Simulation summary

We ran PET-OMat-S (machine-learned potential) on CrSO6 (P4mm, #99) (remark: without LO-TO splitting) and found that its highest zone-center phonon is 1154 cm-1.
We ran MACE-MPA-0 (machine-learned potential) on Hf2SiO (R-3m) (remark: doubtful: it relaxed to a cell whose proportions differ from the given one's by over 8%; without LO-TO splitting) and found that its highest zone-center phonon is 282 cm-1.
We ran DFT (LDA) on Si2CGe (P3m1, #156) (under uniaxial strain of -3.6% in the [0001] direction) (remark: without LO-TO splitting) and found that its highest zone-center phonon is 772 cm-1.
We ran PET-OMat-S (machine-learned potential) on In5GaSb6 (P3m1, #156) (remark: without LO-TO splitting) and found that its highest zone-center phonon is 187 cm-1.
When MgAu6Zn (P4/mmm, #123) is calculated with PET-OMAD-S (machine-learned potential) (remark: without LO-TO splitting), the highest zone-center phonon is 233 cm-1.
When 1T-titanium(IV) selenide (at p = 3 GPa) is calculated with rev-vdW-DF2 (remark: without LO-TO splitting), the highest zone-center phonon is 316 cm-1.
We ran DFT-PBEsol on B2 caesium bromide (remark: without LO-TO splitting) and found that its highest zone-center phonon is 69 cm-1. In experiments on it, the highest zone-centre phonon is 76.39 cm⁻¹ (measured phonon dispersion).
We ran PET-OMat-S (machine-learned potential) on V2Se5 (Pbam, #55) (remark: without LO-TO splitting) and found that its highest zone-center phonon is 302 cm-1.
When Ga2AlSb3 (P3m1, #156) is calculated with DFT-r2SCAN (remark: without LO-TO splitting), the highest zone-center phonon is 324 cm-1.
When Ba2LaNbO6 (Fm-3m, #225) is calculated with RPBE (remark: without LO-TO splitting), the highest zone-center phonon is 757 cm-1.
When NaCl-type yttrium monoarsenide (at p = 4.5 GPa) is calculated with DFT-PBEsol (remark: without LO-TO splitting), the highest zone-center phonon is 210 cm-1.
When K2NiO2 (I4/mmm, #139) is calculated with PW91 (remark: without LO-TO splitting), the highest zone-center phonon is 796 cm-1.
When tetragonal lithium indate (-1.2% (001) biaxial strain) is calculated with DFT-PBEsol (remark: without LO-TO splitting), the highest zone-center phonon is 578 cm-1.
When CsCl-type TlBr (Pm-3m) is calculated with MS2 (remark: without LO-TO splitting), the highest zone-center phonon is 36 cm-1. Experiment gives it a zone-centre TO phonon of 43 cm⁻¹ (table mostly at 300 K).
We ran MACE-MPA-0+D3(BJ) (machine-learned potential) on In2GaAlSe6 (Cm) (remark: without LO-TO splitting) and found that its highest zone-center phonon is 265 cm-1.
When K3ClI2 (P-3m1) (-1.2% biaxial strain in the (11-20) plane) is calculated with DFT-r2SCAN (remark: without LO-TO splitting), the highest zone-center phonon is 156 cm-1.
When Cs2HfI6 (Fm-3m) (+3% biaxial strain in the (110) plane, other dimensions held) is calculated with DFT-r2SCAN (remark: without LO-TO splitting), the highest zone-center phonon is 149 cm-1.
When AgSn3 (Pm-3m) is calculated with DFT-PBE (remark: without LO-TO splitting), the highest zone-center phonon is 101 cm-1.
When Th3Al2 (P4/mbm, #127) (+3% (001) biaxial strain) is calculated with DFT-r2SCAN (remark: without LO-TO splitting), the highest zone-center phonon is 284 cm-1.
We ran MACE-MPA-0 (machine-learned potential) on Pb2TiSnO6 (P4mm, #99) (remark: without LO-TO splitting) and found that its highest zone-center phonon is 740 cm-1.
When Li2AuGa (F-43m, #216) (at p = 5 GPa) is calculated with PET-OMAD-S (machine-learned potential) (remark: without LO-TO splitting), the highest zone-center phonon is 433 cm-1.
We ran MACE-MPA-0 (machine-learned potential) on Y2NiTiO6 (P4/mmm, #123) (remark: not the ground state; without LO-TO splitting) and found that its highest zone-center phonon is 738 cm-1.
When L10 PdZn (P4/mmm, #123) (under uniaxial strain of +0.8% in the [001] direction) is calculated with DFT-PBE (remark: without LO-TO splitting), the highest zone-center phonon is 176 cm-1.
When Ge5Si3 (P3m1, #156) (under uniaxial strain of +1.2% in the [1-100] direction) is calculated with Tersoff (force field) (remark: without LO-TO splitting), the highest zone-center phonon is 496 cm-1.
When ScBN2 (P-6m2, #187) is calculated with DFT (LDA) (remark: without LO-TO splitting), the highest zone-center phonon is 986 cm-1.
When thallium lead triiodide (Pm-3m, #221) (at p = 2 GPa) is calculated with rVV10 (remark: without LO-TO splitting), the highest zone-center phonon is 129 cm-1.
We ran PET-OMat-S (machine-learned potential) on Mn2FeCuSb2 (R3m, #160) (remark: without LO-TO splitting) and found that its highest zone-center phonon is 231 cm-1.
When Ag4InGe (P-6m2, #187) is calculated with PET-MAD-S 1.6 (machine-learned potential) (remark: without LO-TO splitting), the highest zone-center phonon is 167 cm-1.
When NaCl-type yttrium monoselenide (-1% (001) biaxial strain) is calculated with MACE-MPA-0 (machine-learned potential) (remark: without LO-TO splitting), the highest zone-center phonon is 182 cm-1.
When fluorite-type Al2Cu (Fm-3m, #225) is calculated with EAM (force field) (remark: without LO-TO splitting), the highest zone-center phonon is 234 cm-1.
We ran SevenNet-0 (machine-learned potential) on BaAl2ZrO6 (I-42m, #121) (remark: without LO-TO splitting) and found that its highest zone-center phonon is 681 cm-1.
When Pt3Pd5 (Cmm2, #35) is calculated with EAM (force field) (remark: without LO-TO splitting), the highest zone-center phonon is 218 cm-1.